We ran r²SCAN+rVV10 on MgP$_4$ (space group P2$_1$/c) and found that its ε(0) is 12.1.
When YTiGe (space group P4/nmm) is calculated with r²SCAN, from the Fermi surface, the mean plasma frequency is 2.81 eV.
We ran PBEsol on RaRu$_2$P$_2$ (space group I4/mmm) and found that its bulk resistivity at room temperature is 21.1 uOhm cm.
We ran r²SCAN on TiRh$_8$Cu$_3$Sn$_4$ (space group Pm-3m) and found that its magnetic moment is 0.00 μ_B/atom.
We ran r²SCAN+rVV10 on LaAs$_2$O$_4$I (space group Amm2) and found that its calculated lowest direct bandgap is 2.53 eV.
We ran r²SCAN+rVV10 on Pb$_2$InTe$_3$ (space group P-3m1) and found that its V/N is 32.5 Å³/atom.
When Na$_2$Tl$_2$SiTe$_4$ (space group C2/c) is calculated with r²SCAN+rVV10, the formation energy per atom is -0.55 eV atom⁻¹.
We ran r²SCAN+rVV10 on Cs2CdSnF6 (space group Fm-3m) and found that its V/N is 19.2 Å³/atom.
When K$_2$CuP (space group Cmcm) is calculated with r²SCAN+rVV10, the theoretical density is 2.82 g/cm³, the formation energy ΔE$_{cp}$ relative to the most competing phases is -30 meV per atom and the atomisation energy per atom is 2.81 eV atom⁻¹.
When UTiV$_2$O$_{10}$ (space group Fddd) is calculated with r²SCAN, the formation energy per atom is -2.90 eV atom⁻¹.
We ran r²SCAN on ZrTaWTc$_3$ (space group P3m1) and found that its bulk resistivity at room temperature is 5.4 uOhm cm.
We ran r²SCAN+rVV10 on BaPtP (space group P2$_1$3) and found that its hyperbolic bandwidth is 0.00 eV, its metric chroma (C*) is 3, its lightness L* is 70, its a* is -3, its b* (yellowness/blueness) is 0.00 and its minimum plasma frequency over polarization directions is 1.73 eV.
When KTh$_2$V$_3$O$_{12}$ (space group C2/c) (window: 120 400) is calculated with r²SCAN, the Raman scattering efficiency of the strongest peak in the 120–400 cm⁻¹ range is 258.2 10⁻⁹ per cm and steradian, the differential Raman cross-section per unit volume summed over all non-LO lines between 120 and 400 cm⁻¹ is 809.2 10⁻⁹ per cm and steradian, the area of the most intense Raman band in the 120–400 cm⁻¹ range as a percentage of the full-spectrum area is 15 % and the highest Γ-point phonon frequency without LO–TO splitting is 918 cm-1.
We ran r²SCAN+rVV10 on Ag$_2$VO$_2$(AsO$_4$) (space group P-1) and found that its magnetic moment is 0.00 μ_B/atom.
When Nb$_6$HgIn (space group I4/mmm) is calculated with r²SCAN, the formation energy per atom is -0.01 eV atom⁻¹.
When CrP$_2$ (space group C2/m) is calculated with r²SCAN+rVV10, the formation energy per atom is -0.39 eV atom⁻¹.
We ran a symmetry test for piezoelectricity on CaNH (space group Pnma) and found that its highest thin-film figure of merit for energy harvesting (e31,f²/ε) is 0.0 GPa, its hydrostatic piezoelectric coefficient d$_h$ is 0.0 pC/N, its maximum shear piezoelectric coefficient is 0.0 pC/N and its largest squared coupling factor of the thickness-shear mode is 0.0 %.
We ran PBEsol, with HSE06's band energies on CsLuO$_2$ (space group P6$_3$/mmc) (carriers: electrons) and found that its share of electron resistivity from LA and TA phonon scattering (nearest 5%) is 5 % and its n-type density-of-states effective mass from HSE06 bands is 1.14 mₑ.
When BaMgBiSb (space group P4/nmm) is calculated with r²SCAN+rVV10, the V/N is 33.2 Å³/atom.
When Bi2O2(TeO3) (Aem2) is measured, the highest zone-centre phonon is 762 cm⁻¹ (nanostructure, 20 nm, Raman). We ran r²SCAN+rVV10 on Bi$_2$O$_2$(TeO$_3$) (space group Cm) (remark: without LO-TO splitting) and found that its highest-frequency Γ mode without LO–TO splitting is 766 cm-1.
When YMg2Ru2 (space group I4/mmm) (wavelength: 633, thickness: 10) is calculated with PBEsol, for the best-conducting or the mean polarisation, the first plasmon energy E$_p$ (best-conducting or mean polarisation) is 11.12 eV.
When Ba$_2$PtHfO$_6$ (space group Fm-3m) is calculated with HSE06, the magnetic moment is 0.00 μ_B/atom.
When CaYbSn$_2$ (space group P4/mmm) is calculated with r²SCAN, the formation energy per atom is -0.70 eV atom⁻¹.
We ran HSE06 on K$_2$NiPt$_2$Te$_4$ (space group Fmmm) and found that its calculated lowest direct bandgap is 1.23 eV.
When KNa$_2$AgBr$_4$ (space group P4/mmm) is calculated with r²SCAN, of the electrons alone, at long wavelengths, the birefringence Δn is 0.003 and the index of refraction (n) is 1.806.
When Ho2MgTiO6 (space group P21/m) is calculated with HSE06 (remark: 4f levels left out), the calculated lowest direct bandgap is 4.88 eV.
When Li4BaCd (space group P-3m1) is calculated with r²SCAN, the formation energy per atom is -0.09 eV atom⁻¹.
We ran r²SCAN on PbBiO2Br (space group I4mm) and found that its formation energy per atom is -1.32 eV atom⁻¹.
We ran PBEsol, for the best-conducting or the mean polarisation on IrSn (space group P2$_1$3) (wavelength: 633, thickness: 10) and found that its first plasmon energy E$_p$ (best-conducting or mean polarisation) is 19.63 eV.
Experimentally, Zn2SiO4 (willemite, R-3) has a band gap of 5.4 eV. We ran HSE06 on Zn$_2$SiO$_4$ (space group I-42m) and found that its calculated band-gap energy is 4.62 eV.
We ran r²SCAN on ordered Sr$_{0.5}$Ca$_{0.5}$Sn$_3$ (space group Fm-3m) and found that its magnetic moment is 0.00 μ_B/atom.
When Ba$_2$Al$_2$GeSi (space group P-6m2) is calculated with linear response in r²SCAN, the electron-phonon coupling constant λ (r2SCAN) is 1.45.